Within DFT-PBE, trigonal ScAlN₂ (P3m1) is found to have a formation enthalpy of -1.4 eV per atom.

orthorhombic ZnTe (zinc telluride) (Cmcm) was studied in MACE-MPA-0 (machine-learned potential), where its average volume per atom equals 24 Å³ per atom. As measured, ZnTe (F-43m) has a volume of 28.22 Å³/atom (diffraction).

monoclinic Sn₂Ge₃Se₅ (C2/m) (biaxially strained by -1% in the (001) plane) was studied in DFT-PBEsol, where its distance from Sn to its farthest first-shell neighbor equals 2.952 Å and its out-of-plane strain normal to (001) equals 0.664 %.

tetragonal Ga₄Al₂P₃Sb₃ (P4̄m2) was studied in PW91 (remark: doubtful: the gap is so narrow that the bands may be inverted), where its CBM effective mass equals 0.05 m_e.